Computed values

| crystal | space group | case | theory | remark | result | expt. |
|---|---|---|---|---|---|---|
| Br2O6Sr | C2/c | - | PBE0 | - | calculated minimum direct band gap 6.796 eV; G_VRH 16.27 GPa; Young's modulus (Voigt–Reuss–Hill average) 41.03 GPa; νH 0.261; aggregate compressional wave velocity VP 3.650 km s⁻¹; polycrystalline shear wave velocity 2.075 km s⁻¹ | - |
| Ga2Mg2S5 | P-3m1 | biaxial ε∥ = +2%, (0001) plane | sX-LDA | - | calculated minimum direct band gap 1.823 eV; strain energy Es 6.519 meV/atom; mean in-plane normal stress in the tension-positive convention 2.985 GPa | - |
| C16H16N2S4 | P-1 | - | rVV10 | - | calculated minimum direct band gap 1.793 eV | - |
| CuPS3 | P42/mnm | - | GAM | - | calculated minimum direct band gap 1.663 eV | band gap 2.2 eV (298 K, UV-vis diffuse reflectance) |
| BeCu2I4 | I-42m | - | HSE06 | - | calculated minimum direct band gap 3.644 eV; G_VRH 12.45 GPa; Young's modulus (Voigt–Reuss–Hill average) 31.41 GPa; C11 32.03 GPa; C12 12.92 GPa; C13 18.69 GPa | - |
| Ti3Pt3GeSi2 | Imm2 | - | WC | - | calculated minimum direct band gap 1.030 eV | - |
| F2Sn | P4/nmm | - | LDA | - | calculated minimum direct band gap 2.914 eV | - |
| HgMgTe5Zn3 | Imm2 | - | HSE06 | - | calculated minimum direct band gap 1.662 eV | - |
| Cs4SnPb3Br12 | I4/m | - | HSE03 | - | calculated minimum direct band gap 1.955 eV | - |
| C6H6ClNO | P21 | - | HSE06+D3(BJ) | - | calculated minimum direct band gap 4.893 eV | - |
| BaCaS4Sr2 | Cmmm | biaxial ε∥ = -1%, (001) plane | PBE0 | - | calculated minimum direct band gap 3.936 eV | - |
| Pb3SnSe3Te | Amm2 | -2% biaxial strain in the (001) plane | CAM-B3LYP | doubtful: the run may have ended in a false, metastable or unconverged electronic or spin state | calculated minimum direct band gap 0.786 eV | - |